First-principles data

- double perovskite IrFeSr<sub>2</sub>O<sub>6</sub> (C2/m): DFT-r2SCAN net spin moment 0.70 μB/atom
- nickel aluminum silicide (Ni<sub>2</sub>AlSi) (Pmc2<sub>1</sub>): DFT-PBE ρ 5.66 g cm⁻³, energy above the convex hull of competing phases 104 meV per atom, E<sub>coh</sub> per atom 4.85 eV atom⁻¹, Fermi-level density of states 0.24 per eV per atom
- Ba3Fe4O9 (Cm): r²SCAN+U maximum local moment m<sub>max</sub> 3.67 μ_B, J<sub>s</sub> 0.00 T, lowest energy among non-FM spin configurations, referenced to FM -250 meV per magnetic atom
- magnesium beryllium telluride (Mg<sub>3</sub>Be<sub>2</sub>Te<sub>5</sub>) (P2<sub>1</sub>): DFT-HSE06 calculated smallest valence-to-conduction band separation at the same k-point 3.58 eV
- W5FeB4 (P4/m): DFT-PBE ρ 15.22 g cm⁻³, energy above the convex hull of competing phases 43 meV per atom, E<sub>coh</sub> per atom 7.52 eV atom⁻¹, Fermi-level density of states 0.47 per eV per atom
- LiMoCl4 (P2/c): r²SCAN+rVV10 maximum local moment m<sub>max</sub> 2.02 μ_B, J<sub>s</sub> 0.27 T
- defect chalcopyrite Al<sub>2</sub>CdS<sub>4</sub>: DD-RSH-CAM with spin-orbit coupling calculated VBM–CBM gap 4.82 eV [observed: band gap 3.94 eV (single crystal, 85 K, transmittance and reflectance)]
- Re2BeSi3 (I41md): DFT-r2SCAN ρ 10.50 g cm⁻³, energy above the convex hull of competing phases -50 meV per atom, E<sub>coh</sub> per atom 5.92 eV atom⁻¹
- Cs2RbInCl6 (R-3): r²SCAN+rVV10 ΔE<sub>f</sub> -2.04 eV atom⁻¹
- sodium copper manganese telluride (NaCuMnTe<sub>2</sub>) (P-6m2): DFT-r2SCAN ΔE<sub>f</sub> -0.59 eV atom⁻¹
- manganese rhenium technetium oxide (Mn<sub>2</sub>ReTcO<sub>6</sub>) (R3): DFT-r2SCAN ρ 7.39 g cm⁻³, energy above the convex hull of competing phases 95 meV per atom, E<sub>coh</sub> per atom 5.44 eV atom⁻¹
- magnesium rhodium hydride (MgRh<sub>7</sub>H<sub>2</sub>) (Fm-3m): DFT-PBE calculated VBM–CBM gap 0.00 eV
- nickel palladium boride (Ni<sub>20</sub>Pd<sub>3</sub>B<sub>6</sub>) (Fm-3m): DFT-PBEsol ΔE<sub>f</sub> -0.23 eV atom⁻¹
- intermetallic PmPd<sub>6</sub>Zn (Fm-3m): DFT-r2SCAN (remark: 4f levels left out) calculated VBM–CBM gap 0.00 eV
- lithium europium copper antimonide (LiEu<sub>2</sub>CuSb<sub>2</sub>) (P-6m2): DFT-r2SCAN ΔE<sub>f</sub> -0.95 eV atom⁻¹
- beryllium indium sulfide (BeIn<sub>2</sub>S<sub>4</sub>) (Fd-3m): DD-RSH-CAM with spin-orbit coupling calculated VBM–CBM gap 2.65 eV